Simulation summary

At the HSE level, a (11-20)-oriented surface of hexagonal strontium gold arsenide (SrAuAs) in P63/mmc (8.9 Å thick film) shows a calculated bandgap of 0.92 eV.
At the HSE level, a film, in (100) orientation, of platinum tin selenide (PtSnSe) (≈9 Å thick, Sn → Si substitution at the outermost Sn sites) shows a calculated bandgap of 0.57 eV.
At the HISS level, a (001)-oriented surface of orthorhombic FeCo5Ga6 intermetallic in Immm (18.1 Å thick film) shows a calculated bandgap of 0.00 eV.
According to r²SCAN+D3(BJ)-ATM+SOC, an isolated sheet of hexagonal titanium telluride (TiTe2) in P63mc (layer count 3) has a calculated bandgap of 0.00 eV. In experiments on bulk TiTe2 (P-3m1), the band gap is 0 eV (metallic, no gap).
At the PBEsol+DMFT level, MnCoPt2Pd2Ni10 in I4/mmm shows a calculated bandgap of 0.00 eV.
At the HSE level, orthorhombic PdAu2Al6 intermetallic in Immm shows a calculated bandgap of 0.00 eV.
At the HSE level, the (11-20) surface of V2IrC in R3m (5.6 Å film) shows a calculated bandgap of 0.00 eV.
At the HSE level, a (010)-oriented surface of orthorhombic Ti6Ir5 intermetallic in Cmmm (19.0 Å thick film) shows a calculated bandgap of 0.00 eV.
At the GGA-PBEsol level, the (001) surface of La2PdNiCu in P21/m (14.0 Å film) shows a calculated bandgap of 0.00 eV.
At the HSE12s level, a film, in (110) orientation, of ScPtGaAl intermetallic (roughly 12 angstroms thick, using the ordered phase's crystallographic axes) shows a calculated bandgap of 0.00 eV.
At the HSE level, a (100)-oriented surface of tetragonal potassium sodium chromium oxide (KNa2CrO4) in I-42m (14.4 Å thick film) shows a calculated bandgap of 2.13 eV.
At the HSE level, trigonal Nb2Ru intermetallic in P-3m1 shows a calculated bandgap of 0.00 eV.